{"compound": "PdSe2", "space_group": "Pa-3", "method": "r2SCAN", "calculated band gap [eV]": 0.00, "measured": "PdSe2 (Pbca): band gap = 0.4 eV (thermal gap)"}
{"compound": "InCsO2", "space_group": "P6_3/mmc, hexagonal", "method": "PBEsol", "formation energy [eV/atom]": -1.54}
{"compound": "AlGa2N2As", "space_group": "P3m1, trigonal", "system": "Al_Ga^× defect (4-fold site), 24-site supercell, all Δμ = 0 relative to the elemental phases", "method": "PET-OMat-S (machine-learned potential)", "formation energy [eV]": -0.80}
{"compound": "InCl", "space_group": "Cmcm", "method": "LDA", "remark": "doubtful: it includes the strain energy of another functional's geometry", "formation energy [eV/atom]": -0.88, "measured": "InCl (P213): formation enthalpy = -186 kJ/mol (298 K)"}
{"compound": "AlGa4Sb3As2", "space_group": "Imm2, orthorhombic", "method": "optB88-vdW", "volume [Å³/atom]": 27.8}
{"compound": "MnBa2O3", "space_group": "C2/c, monoclinic", "method": "HSE03", "remark": "not the ground state", "largest spin moment on one atom [μB]": 3.912}
{"compound": "GePtS2Se2", "system": "I_Se defect in a sheet, 1 in every 12 substituted", "method": "r2SCAN", "remark": "doubtful: it includes the strain energy of another functional's geometry", "substitution energy [eV]": 0.90}
{"compound": "CuH2 (1 0 0)", "space_group": "P4_2/mnm, tetragonal", "system": "10.4 Å thick layer", "method": "LDA", "density of states within about 0.2 eV of the Fermi level [states/eV per atom]": 0.134}
{"compound": "NiPdSi2 (1 1 0)", "space_group": "Pmm2, orthorhombic", "system": "4.6 Å thick layer", "method": "LDA", "remark": "doubtful: it includes the strain energy of another functional's geometry", "surface energy [J/m2]": 1.17}
{"compound": "AlN", "space_group": "P-6m2", "method": "rVV10", "bulk modulus [GPa]": 91, "measured": "AlN (wurtzite, P63mc): bulk modulus = 207.9 GPa"}
{"compound": "HfSSe", "space_group": "P3m1, trigonal", "system": "nanosheet, 2-layer-thick film", "method": "LDA", "calculated band gap [eV]": 0.51}
{"compound": "MoWN (1 0 0)", "space_group": "I-4m2, tetragonal", "system": "4.2 Å thick layer", "method": "PBEsol", "surface energy [J/m2]": 2.23}
{"compound": "MoWSe3Te", "space_group": "P3m1, trigonal", "system": "V_Te^× defect, 24-site supercell, all Δμ = 0 relative to the elemental phases", "method": "rev-vdW-DF2", "formation energy [eV]": 2.04}
{"compound": "PbGe3STeSe2", "space_group": "Pm", "method": "PET-OMat-S (machine-learned potential)", "remark": "doubtful: it includes the strain energy of another functional's geometry", "formation energy [eV/atom]": -0.24}
{"compound": "BVS4", "space_group": "I-4", "system": "(100) surface, 10.1 Å film", "method": "PBE", "remark": "doubtful: it includes the strain energy of another functional's geometry", "surface energy [J/m2]": 0.23}
{"compound": "AlInN2", "system": "(010) thin film, roughly 12 angstroms thick, using the ordered phase's crystallographic axes", "method": "r2SCAN", "electron affinity [eV]": 3.96}
{"compound": "L12 Co3Ta", "space_group": "Pm-3m, cubic", "method": "PBEsol", "lattice constant a [Å]": 3.587, "density [g/cm³]": 12.87, "mean distance to the nearest neighbour [Å]": 2.537, "shortest distance between two atoms [Å]": 2.537, "measured": "a = 3.647 Å (α, Cu3Au type, metastable phase, X-ray diffraction), density = 12.25 g/cm³ (α, Cu3Au type, X-ray density, metastable phase, X-ray diffraction)"}
{"compound": "hafnium(IV) oxide (0 1 0)", "space_group": "P2_12_12, orthorhombic", "system": "7.7 Å thick layer", "method": "PBEsol", "ionization potential [eV]": 3.78}
{"compound": "Sb4S3Te3", "space_group": "Cm, monoclinic", "system": "nanosheet, 2-layer-thick film", "method": "LDA", "remark": "doubtful", "ionization potential [eV]": 5.91}
{"compound": "SnZnCdNi", "space_group": "P3m1, trigonal", "method": "PBEsol", "lattice constant a [Å]": 4.216, "lattice constant c [Å]": 4.827, "density [g/cm³]": 7.939, "mean distance to the nearest neighbour [Å]": 2.515, "shortest distance between two atoms [Å]": 2.409}
{"compound": "AuRbI2Br", "space_group": "P-1, triclinic", "method": "PBEsol", "transverse speed of sound in a polycrystal [km/s]": 0.895, "elastic Debye temperature [K]": 89.92}
{"compound": "ZnCl2", "space_group": "R-3m", "system": "sheet, 1 layer", "method": "HSE06@PBE", "calculated smallest direct gap [eV]": 6.060}
{"compound": "Ta3Hf2", "space_group": "C2/m, monoclinic", "method": "MS2", "density of states within about 0.2 eV of the Fermi level [states/eV per atom]": 1.296}
{"compound": "B2CS (11-20)", "space_group": "R3m, rhombohedral", "system": "8.7 Å thick layer", "method": "WC", "remark": "doubtful: it includes the strain energy of another functional's geometry", "surface energy [J/m2]": 1.21}